## tetragonal Co2 Ga1 Zn2 (P4/mbm)
DFT-PBEsol results
V/N: 12.8 Å³/atom

## tetragonal In2 La4 O1 (I4/mmm)
DFT-PBEsol results
V/N: 28.7 Å³/atom

## tetragonal Al4 Ba1 La2 O12 Sr1 (I4/mmm)
SevenNet-l3i5 (machine-learned potential) results
V/N: 11.5 Å³/atom

## monoclinic Co2 Cu3 Pt1 (Pm)
EAM (force field) results
V/N: 11.7 Å³/atom

## tetragonal Ga1 Mg4 Sn1 (P4/mmm)
SevenNet-l3i5 (machine-learned potential) results
V/N: 24.6 Å³/atom

## tetragonal S2 Si1 Sn1 Y4 (I-4m2)
DFT (r2SCAN) results
V/N: 24.7 Å³/atom

## CaZrP2O8 (C2/m)
hybrid DFT (HSE06) results
V/N: 13.3 Å³/atom

## monoclinic Au1 In1 (P21/m)
DFT-PBEsol results
V/N: 20.5 Å³/atom

## Ca3SiO (Pnma)
DFT-PBEsol results
V/N: 20.4 Å³/atom
expt.: volume 20.98 Å³/atom (diffraction)

## hexagonal Cr1 Mo1 Ru6 (P-6m2)
LAK results
V/N: 14.1 Å³/atom

## hexagonal Fe1 Mn1 (P-6m2)
PET-OMat-S (machine-learned potential) results
V/N: 10.4 Å³/atom

## La3Y2 (R-3m)
r²SCAN+SOC results
V/N: 35.5 Å³/atom

## rhombohedral Ba3 Ge1 O2 Sn1 Sr3 (R-3m)
AM05 results
V/N: 28.5 Å³/atom

## triclinic O2 Si1 (P1)
DFT-PBEsol results
V/N: 17.2 Å³/atom
expt.: volume 14.74 Å³/atom (diffraction)

## Zr2Ni2InSb (I-42d)
hybrid DFT (HSE06) results
V/N: 18.8 Å³/atom

## tetragonal Bi1 Ga1 Pt2 Zr2 (I-42d)
DFT-PBEsol results
V/N: 20.9 Å³/atom

## trigonal Ca1 Ga2 Sr5 Zn4 (P3m1)
MACE-MPA-0 (machine-learned potential) results
V/N: 29.4 Å³/atom

## orthorhombic Cd2 Cs2 K1 Mg2 Rb1 Sb4 (Fmm2)
DFT (LDA) results
V/N: 33.0 Å³/atom

## monoclinic Al2 Ga2 S2 Se3 (Cm)
MACE-MPA-0 (machine-learned potential) results
V/N: 21.4 Å³/atom

## orthorhombic Ag1 Ba2 Pd3 Zn4 (C222)
DFT (r2SCAN) results
V/N: 21.5 Å³/atom

## monoclinic Ba2 In1 Se4 (P21/m)
PET-OMAD-S (machine-learned potential) results
V/N: 30.5 Å³/atom

## trigonal Cr2 Mo1 N6 W2 Zr1 (P312)
MS-PBEl results
V/N: 9.9 Å³/atom

## monoclinic Ag2 Ca2 Cl1 I1 Te2 (C2/m)
rev-vdW-DF2 results
V/N: 30.0 Å³/atom

## PTe (C2/m)
rVV10 results
remark: doubtful: the cell's symmetry or starting geometry may have kept it from a lower structure
V/N: 25.4 Å³/atom

## orthorhombic Ag5 In3 (Amm2)
hybrid DFT (HSE06) results
V/N: 19.6 Å³/atom

## orthorhombic Ni1 Pt3 Si3 Ti1 (Cmm2)
PET-OMat-S (machine-learned potential) results
V/N: 14.2 Å³/atom

## monoclinic Br5 Na3 Tl2 (C2/m)
PET-MAD-S 1.6 (machine-learned potential) results
V/N: 31.3 Å³/atom

## tetragonal Bi4 Se1 Y5 (I4/m)
DFT-PBEsol results
V/N: 28.9 Å³/atom

## triclinic Nb1 O12 Sn2 Ta3 (P1)
DFT-PBEsol results
V/N: 12.9 Å³/atom

## tetragonal Mo1 O3 (P4/nmm)
DFT-PBEsol results
V/N: 14.0 Å³/atom
expt.: Mo1 O3 (Pnma): volume 12.68 Å³/atom (diffraction)

## rock salt SrS (Fm-3m)
MACE-MPA-0 (machine-learned potential) results
V/N: 27.8 Å³/atom
expt.: volume 27.27 Å³/atom (diffraction)

## monoclinic Ag1 S1 Se1 Y1 (P21)
DFT (r2SCAN) results
V/N: 23.2 Å³/atom